r²SCAN+D3(BJ) run on C8H4Cl2N2 in C2/c finished: mean atomic volume = 12.0 Å3/atom; vs lab value: volume 12.25 Å³/atom (120 K, diffraction)
DFT-r2SCAN run on GeNi₃Se₄ in Fmm2 finished: mean atomic volume = 19.7 Å3/atom
DFT-PBEsol run on CGe₄Si₇ in P3m1, -0.75% biaxial strain in the (0001) plane finished: mean atomic volume = 19.2 Å3/atom
MACE-MPA-0 (machine-learned potential) run on AlCu₂GaS₄ in C2 finished: mean atomic volume = 19.0 Å3/atom
MS1 run on Cs2LiFeC6N6 in Fm-3m finished: mean atomic volume = 18.5 Å3/atom; vs lab value: volume 18.46 Å³/atom (diffraction)
DFT-PBEsol run on cadmium titanium oxide (CdTiO₃) in Pna2₁, -2.25% biaxial strain in the (010) plane finished: mean atomic volume = 10.7 Å3/atom; vs lab value: unstrained CdTiO3 (Pna21): volume 11.03 Å³/atom (diffraction)
DFT-PBEsol run on ilmenite-type nickel(II) titanate finished: mean atomic volume = 9.8 Å3/atom; vs lab value: volume 10.08 Å³/atom (diffraction)
DFT-PBEsol run on Al₆Ba₅ in P6̄m2 finished: mean atomic volume = 30.9 Å3/atom
PET-OMat-S (machine-learned potential) run on FeP₂SrV in I4̄m2 finished: mean atomic volume = 17.8 Å3/atom
PET-OMat-S (machine-learned potential) run on beta-tungsten monoboride in Cmcm, +1.6% uniaxial strain along [010] finished: mean atomic volume = 10.6 Å3/atom; vs lab value: unstrained WB (I41/amd): volume 10.27 Å³/atom (diffraction)
OFR2 run on Fe₃Sn in Pm3̄m finished: mean atomic volume = 13.4 Å3/atom; vs lab value: Fe3Sn (P63/mmc): volume 13.98 Å³/atom (diffraction)
r²SCAN+D4 run on xenon dichloride (XeCl₂) in I4/mmm finished: mean atomic volume = 44.0 Å3/atom
DFT-PBEsol run on Co₃Fe₂Ga in C2/m finished: mean atomic volume = 11.1 Å3/atom
PET-OMat-S (machine-learned potential) run on vanadium(V) oxide (V₂O₅) in I4/mmm finished: mean atomic volume = 12.3 Å3/atom; vs lab value: V2O5 (Pmmn): volume 12.80 Å³/atom (292 K, diffraction)
DFT-r2SCAN run on AgO₆OsTa in P312, +2% biaxial strain in the (0001) plane finished: mean atomic volume = 12.9 Å3/atom
DFT-r2SCAN run on Fr₃Lu₂S₆Y in C2/m, at 2 GPa finished: mean atomic volume = 27.9 Å3/atom